Computed values

Ta2WCu in P4/mmm by MACE-MPA-0 (machine-learned potential) => heat of formation 0.0 eV/atom
D022 NbPd3 by DFT (PBEsol) => heat of formation -0.5 eV/atom
A15 V3Au in Pm-3n by DFT (PBEsol) => heat of formation -0.1 eV/atom
AgCuAl in F-43m by DFT-LDA => heat of formation 0.1 eV/atom
Ag2CuAl in P3m1 by DFT (r2SCAN) => heat of formation 0.0 eV/atom
beta-brass (CuZn) in Pm-3m by DFT (PBEsol) => heat of formation -0.1 eV/atom; vs experiment: formation enthalpy -24.1 kJ/mol, or -0.125 eV/atom (ordered)
Ta2RuN3 in P-62m by MACE-MPA-0 (machine-learned potential) => heat of formation -0.7 eV/atom
InScAl2N4 in R-3m by PET-OMAD-S (machine-learned potential) => heat of formation -1.1 eV/atom
GaSbBP3 in P3m1 by DFT (PBEsol) => heat of formation 0.1 eV/atom
PtAuCu6 in Fm-3m by DFT (PBE) => heat of formation -0.1 eV/atom
TiWAlC in P6_3mc by DFT (PBEsol) => heat of formation -0.5 eV/atom
TaNbC in P3m1 by DFT (r2SCAN) => heat of formation -0.7 eV/atom
NiAs-type SnCu by DFT (r2SCAN) => heat of formation 0.0 eV/atom
NaNCO in R3m by DFT (r2SCAN) => heat of formation -1.1 eV/atom; vs experiment: formation enthalpy -405 kJ/mol (298.15 K, critically evaluated thermochemical data)
WMoN2 in P3m1 by PET-OMat-S (machine-learned potential) => heat of formation -0.2 eV/atom
InGaAl2N4 in I-4 by DFT (PBEsol) => heat of formation -0.9 eV/atom
NbMo in Pm-3m by PET-OMAD-S (machine-learned potential) => heat of formation -0.1 eV/atom
xenotime YPO4 in I41/amd by DFT (PBE) => heat of formation -3.0 eV/atom
Ag3Cu3Sn2 in P-6m2 by DFT (r2SCAN) => heat of formation 0.1 eV/atom
Ni3CdN in Pm-3m by PET-OMat-S (machine-learned potential) => heat of formation -0.1 eV/atom
HfSiC2 in R3m by DFT (r2SCAN) (remark: doubtful) => heat of formation -0.2 eV/atom
calcium hexafluoroplumbate (CaPbF6) in Fm-3m by vdW-DF-C09 => heat of formation -2.8 eV/atom
TaTiGe2Si2 in F222 by DFT (PBE) => heat of formation -0.4 eV/atom
Ir3Si in Pm-3m by AM05 => heat of formation -0.2 eV/atom; vs experiment: Ir3Si (I4/mcm): formation enthalpy -36.7 kcal/mol (298 K)